{"formula": "zircon-type YPO4", "xc": "BLYP", "lattice parameter along the a axis [Å]": 7.026, "c-axis length [Å]": 6.110, "experimental value": "a = 6.885, c = 5.982 Å"}
{"formula": "Heusler Ni2HfAl", "xc": "BEEF-vdW", "formation energy from the elements [eV per atom]": -0.6, "experimental value": "formation enthalpy = -232.8 kJ/mol, or -0.6032 eV/atom (high-temperature direct synthesis calorimetry)"}
{"formula": "Dy3Ga5O12", "sg": "Ia-3d", "xc": "HSE", "lattice parameter along the a axis [Å]": 12.272, "experimental value": "a = 12.311 Å (cubic garnet, 300 K, powder XRD)"}
{"formula": "cubic antiperovskite MgNi3C", "xc": "PBE+D3", "formation energy from the elements [eV per atom]": -0.1}
{"formula": "2H-SnS2", "sg": "P-3m1", "case": "geometry from r2SCAN plus rVV10 nonlocal correlation", "xc": "r2SCAN+rVV10 with independent particles and G0W0's gap, at 589 nm", "refractive index (RI)": 2.76, "n_max − n_min": 0.111, "experimental value": "refractive index = 2.16 (along c), size of the birefringence = 0.69 (CdI2 type, single crystal, at 690 nm)"}
{"formula": "SmAlO3", "sg": "Pnma", "xc": "SCAN", "mean atomic volume [Å3/atom]": 10, "experimental value": "volume = 10.46 Å³/atom (diffraction)"}
{"formula": "Ba3P3O10Cl", "sg": "Pca2_1", "case": "at the r²SCAN equilibrium geometry", "xc": "HSE06 with spin-orbit coupling", "calculated band gap Eg [eV]": 7.0}
{"formula": "pyrite CoS2", "xc": "HSE06+D3", "spin magnetic moment of Co [Bohr magnetons]": 1.03, "experimental value": "ordered moment = 0.9 μB (pyrite, for Co, 2 K)"}